DFT-PBE run on Pt (Fm-3m), at 20 GPa finished: D(E) averaged from about 0.2 eV below to about 0.2 eV above EF = 1.610 states/eV per atom, mean carrier speed at the Fermi energy = 4.754 10⁵ m/s, direction-averaged Drude plasma frequency = 9.472 eV, orientationally averaged ρλ figure of merit = 3.313 10⁻¹⁶ Ω m²; vs measured: Pt (Fm-3m) at ambient pressure: plasma energy 5.1 eV
DFT (r2SCAN) run on Hf2NbCN2 (P3m1, no. 156) finished: D(E) averaged from about 0.2 eV below to about 0.2 eV above EF = 0.281 states/eV per atom, Hill shear modulus = 182.2 GPa, Young's modulus E in the Hill approximation = 447.0 GPa, elastic constant C11 = 507.6 GPa, elastic constant C12 = 138.2 GPa, elastic constant C13 = 173.6 GPa
DFT (LDA) run on CaZn5 (P6/mmm, no. 191) finished: D(E) averaged from about 0.2 eV below to about 0.2 eV above EF = 0.332 states/eV per atom
revTPSS run on HfS (P-6m2), on the lattice of TiS finished: D(E) averaged from about 0.2 eV below to about 0.2 eV above EF = 0.070 states/eV per atom
DFT (r2SCAN) run on Ti3HfCN3 (P4mm, no. 99) finished: D(E) averaged from about 0.2 eV below to about 0.2 eV above EF = 0.349 states/eV per atom
DFT (LDA) run on ε-TaN (P-62m, no. 189), at 9 GPa finished: D(E) averaged from about 0.2 eV below to about 0.2 eV above EF = 0.092 states/eV per atom
SCAN run on zinc-blende SnGe, under biaxial strain of -3% in the (001) plane finished: D(E) averaged from about 0.2 eV below to about 0.2 eV above EF = 0.033 states/eV per atom
PW91 run on VSb2 (I4/mcm), on the lattice of TiSb2 finished: D(E) averaged from about 0.2 eV below to about 0.2 eV above EF = 0.938 states/eV per atom, largest single-site spin moment (m_max) = 0.002 μB
DFT (r2SCAN) run on LaIn2 (P63/mmc, no. 194), at the lattice parameters of SrIn2 (remark: doubtful) finished: D(E) averaged from about 0.2 eV below to about 0.2 eV above EF = 0.600 states/eV per atom
RPBE run on AuLi (P63/mmc, no. 194) finished: D(E) averaged from about 0.2 eV below to about 0.2 eV above EF = 0.251 states/eV per atom
DFT (r2SCAN) run on nickeline (NiAs) finished: D(E) averaged from about 0.2 eV below to about 0.2 eV above EF = 0.476 states/eV per atom, mean carrier speed at the Fermi energy = 6.526 10⁵ m/s
WC run on rock-salt TaC (Fm-3m) finished: D(E) averaged from about 0.2 eV below to about 0.2 eV above EF = 0.315 states/eV per atom, mean carrier speed at the Fermi energy = 9.586 10⁵ m/s, direction-averaged Drude plasma frequency = 8.277 eV, orientationally averaged ρλ figure of merit = 6.962 10⁻¹⁶ Ω m²; vs measured: plasma energy 7.9 eV (fit to optical phase data)
DFT-PBEsol run on B2 ScAg, at 2.5 GPa finished: D(E) averaged from about 0.2 eV below to about 0.2 eV above EF = 0.817 states/eV per atom, mean carrier speed at the Fermi energy = 4.523 10⁵ m/s, direction-averaged Drude plasma frequency = 5.104 eV, orientationally averaged ρλ figure of merit = 10.04 10⁻¹⁶ Ω m²
DFT (LDA) run on CuIr (P4/mmm) finished: D(E) averaged from about 0.2 eV below to about 0.2 eV above EF = 1.448 states/eV per atom, mean carrier speed at the Fermi energy = 3.561 10⁵ m/s, Hill shear modulus = 85.46 GPa, Young's modulus E in the Hill approximation = 232.7 GPa, elastic constant C11 = 427.3 GPa, elastic constant C12 = 226.1 GPa
PBE+D3 run on rock-salt LaSb (Fm-3m, no. 225), under biaxial strain of -2% in the (001) plane (remark: doubtful) finished: D(E) averaged from about 0.2 eV below to about 0.2 eV above EF = 0.162 states/eV per atom
DFT-PBE run on Cu3Pt (Fm-3m, no. 225) finished: D(E) averaged from about 0.2 eV below to about 0.2 eV above EF = 0.324 states/eV per atom, mean carrier speed at the Fermi energy = 7.445 10⁵ m/s
DFT-PBE run on ScAu2 (I4/mmm, no. 139) finished: D(E) averaged from about 0.2 eV below to about 0.2 eV above EF = 0.369 states/eV per atom, mean carrier speed at the Fermi energy = 5.651 10⁵ m/s
TPSS run on YB6 (Pm-3m), on the lattice of LaB6 finished: D(E) averaged from about 0.2 eV below to about 0.2 eV above EF = 0.126 states/eV per atom
DFT-PBEsol run on MoAg (Pmma, no. 51), at the lattice parameters of MoIr finished: D(E) averaged from about 0.2 eV below to about 0.2 eV above EF = 0.685 states/eV per atom, mean carrier speed at the Fermi energy = 4.622 10⁵ m/s
DFT-PBEsol run on YGa2 (P6/mmm) finished: D(E) averaged from about 0.2 eV below to about 0.2 eV above EF = 0.411 states/eV per atom, mean carrier speed at the Fermi energy = 6.398 10⁵ m/s, direction-averaged Drude plasma frequency = 4.879 eV, bare in-plane plasma frequency ωp,ab = 5.159 eV, Drude ħω_p (c-axis component) = 4.266 eV, orientationally averaged ρλ figure of merit = 14.40 10⁻¹⁶ Ω m²
DFT (r2SCAN) run on hcp Re, under biaxial strain of +1.2% in the (0001) plane finished: D(E) averaged from about 0.2 eV below to about 0.2 eV above EF = 0.811 states/eV per atom, mean carrier speed at the Fermi energy = 4.832 10⁵ m/s, E_strained − E_unstrained = 9.911 meV atom⁻¹, avg. in-plane stress (+ = tension) = 8.395 GPa
LDA (VWN)+SOC run on Al2Ti (Immm, no. 71) finished: D(E) averaged from about 0.2 eV below to about 0.2 eV above EF = 0.977 states/eV per atom, mean carrier speed at the Fermi energy = 3.188 10⁵ m/s
DFT-PBEsol run on LaRh2Si2 (I4/mmm, no. 139) finished: D(E) averaged from about 0.2 eV below to about 0.2 eV above EF = 0.522 states/eV per atom, direction-averaged Drude plasma frequency = 4.002 eV, bare in-plane plasma frequency ωp,ab = 3.439 eV, Drude ħω_p (c-axis component) = 4.939 eV, orientationally averaged ρλ figure of merit = 14.41 10⁻¹⁶ Ω m², in-plane ρλ product = 17.13 10⁻¹⁶ Ω m²
DFT (r2SCAN) run on A15 Nb3Ga (Pm-3n), on the lattice of Nb3Sn finished: D(E) averaged from about 0.2 eV below to about 0.2 eV above EF = 1.511 states/eV per atom